DFT results

- B2 CoAl [Pm-3m]: MEAM (force field) Voigt–Reuss–Hill shear modulus 110.8 GPa, isotropic Young's modulus in the Voigt–Reuss–Hill (VRH) scheme 270.8 GPa, C11 267.5 GPa, C12 110.1 GPa, C44 139.3 GPa; vs measured: Young's modulus 300 GPa
- Si-III: SCC-DFTB (tight binding) Voigt–Reuss–Hill shear modulus 58.30 GPa, isotropic Young's modulus in the Voigt–Reuss–Hill (VRH) scheme 146.6 GPa, energy difference ΔE with respect to the Cmcm phase 73.59 meV/atom, VRH Poisson's ratio 0.257, Vickers hardness (empirical model) 8.803 GPa, longitudinal sound speed in the polycrystalline material 8.414 km s⁻¹; vs measured: Si (Fd-3m): shear modulus 66.6 GPa (isotropic aggregate from single-crystal elastic data), Vickers hardness 11.7 GPa (175 g load), longitudinal speed of sound 8.99 km/s (single crystal); Si (cubic, Fd-3m): Poisson's ratio 0.28; Si (phase not stated): Young's modulus 160 GPa (membrane material)
- Ca2TiSnO6 [Pmm2]: r2SCAN (remark: doubtful: the cell is unstable against strain in DFT) Voigt–Reuss–Hill shear modulus 62.98 GPa, isotropic Young's modulus in the Voigt–Reuss–Hill (VRH) scheme 165.1 GPa, VRH Poisson's ratio 0.311, longitudinal sound speed in the polycrystalline material 7.107 km s⁻¹, polycrystalline transverse sound velocity 3.722 km s⁻¹, Debye temperature derived from elastic moduli 533.8 K
- AlNi2Sb [P4mm]: MACE-MPA-0 (machine-learned potential) Voigt–Reuss–Hill shear modulus 13.24 GPa, isotropic Young's modulus in the Voigt–Reuss–Hill (VRH) scheme 37.96 GPa, C11 99.55 GPa, C12 97.51 GPa, C13 67.97 GPa, C33 207.5 GPa
- Cu2NiSn [Amm2]: PET-OMat-S (machine-learned potential) Voigt–Reuss–Hill shear modulus 47.55 GPa, isotropic Young's modulus in the Voigt–Reuss–Hill (VRH) scheme 126.7 GPa
- BaYO3 [Imma]: SevenNet-l3i5 (machine-learned potential) Voigt–Reuss–Hill shear modulus 34.35 GPa, isotropic Young's modulus in the Voigt–Reuss–Hill (VRH) scheme 91.86 GPa, VRH Poisson's ratio 0.337, longitudinal sound speed in the polycrystalline material 5.164 km s⁻¹, polycrystalline transverse sound velocity 2.560 km s⁻¹, Debye temperature derived from elastic moduli 330.3 K
- SnSi4C5 [Cm]: GFN1-xTB (tight binding) Voigt–Reuss–Hill shear modulus 121.8 GPa, isotropic Young's modulus in the Voigt–Reuss–Hill (VRH) scheme 302.4 GPa, VRH Poisson's ratio 0.241, Vickers hardness (empirical model) 18.39 GPa, longitudinal sound speed in the polycrystalline material 9.259 km s⁻¹
- InPt6As [P4/mmm]: PET-MAD-S 1.6 (machine-learned potential) Voigt–Reuss–Hill shear modulus 37.82 GPa, isotropic Young's modulus in the Voigt–Reuss–Hill (VRH) scheme 106.3 GPa, C11 218.7 GPa, C12 182.2 GPa, C13 163.5 GPa, C33 229.3 GPa
- rocksalt SnTe [Fm-3m]: LDA Voigt–Reuss–Hill shear modulus 34.22 GPa, isotropic Young's modulus in the Voigt–Reuss–Hill (VRH) scheme 83.33 GPa, C11 143.2 GPa, C12 2.22 GPa, C44 20.12 GPa, VRH Poisson's ratio 0.218; vs measured: shear modulus 20.8 GPa (isotropic average of measured elastic constants), Young's modulus 51.2 GPa (ultrasonic pulse echo), C11 112.5 GPa (298 K), C12 2.1 GPa (298 K), C44 11.72 GPa (298 K), Poisson's ratio 0.3 (ultrasonic pulse echo)
- TiMoNb2Co8 [P3m1]: SevenNet-0 (machine-learned potential) Voigt–Reuss–Hill shear modulus 48.47 GPa, isotropic Young's modulus in the Voigt–Reuss–Hill (VRH) scheme 135.1 GPa, C11 292.6 GPa, C12 174.3 GPa, C13 167.1 GPa, C33 291.4 GPa
- rutile MnF2: SevenNet-l3i5 (machine-learned potential) Voigt–Reuss–Hill shear modulus 24.98 GPa, isotropic Young's modulus in the Voigt–Reuss–Hill (VRH) scheme 67.71 GPa, VRH Poisson's ratio 0.355, longitudinal sound speed in the polycrystalline material 5.460 km s⁻¹, polycrystalline transverse sound velocity 2.588 km s⁻¹, Debye temperature derived from elastic moduli 361.5 K; vs measured: shear modulus 31.65 GPa (rutile, 300 K, Hill average of single-crystal constants, pulse ultrasonic), Poisson's ratio 0.343 (rutile, 298 K, Hill average from single-crystal elastic constants, resonance), longitudinal speed of sound 5.71 km/s (rutile, polycrystal), transverse speed of sound 2.764 km/s (rutile, 293 K, Hill average of single-crystal constants, pulse ultrasonic), Debye temperature 392.4 K (rutile, 293 K, from elastic constants, Hill average of single-crystal constants, pulse ultrasonic)
- Ti4GaC2Bi [P-6m2]: PET-OMat-S (machine-learned potential) Voigt–Reuss–Hill shear modulus 72.69 GPa, isotropic Young's modulus in the Voigt–Reuss–Hill (VRH) scheme 180.6 GPa, C11 240.3 GPa, C12 79.68 GPa, C13 60.28 GPa, C33 183.2 GPa